| crystal | symmetry | functional | volume [Å³/atom] | experimental value |
|---|---|---|---|---|
| FeSi-type RuGe | - | r2SCAN | 14.3 | - |
| Y3C2 | P-3m1 | optB86b-vdW | 20.5 | - |
| PdGe2O6 | P42/mnm | r2SCAN | 9.7 | - |
| RbAg2Au3 | P6/mmm, no. 191 | r2SCAN | 21.9 | - |
| LiPtHg | F-43m, no. 216 | r2SCAN+rVV10 | 19.8 | - |
| PdAgAu | I4_1/amd, no. 141 | r2SCAN | 16.5 | - |
| Th6IrS4 | Cmcm | r2SCAN | 25.3 | - |
| β-copper(II) niobate | - | r2SCAN+U | 11.3 | volume = 11.26 Å³/atom (diffraction) |
| TaNi3 | Pmmn, no. 59 | r2SCAN | 12.0 | volume = 12.34 Å³/atom (diffraction) |
| NaY2S3 | P6_3/mmc, no. 194 | r2SCAN | 22.3 | - |
| molybdenum dinitride | P-6m2, no. 187 | r2SCAN | 9.4 | - |
| FeAsO4 | Pbcn | r2SCAN+U | 9.9 | FeAsO4 (P21/c): volume = 12.36 Å³/atom (diffraction) |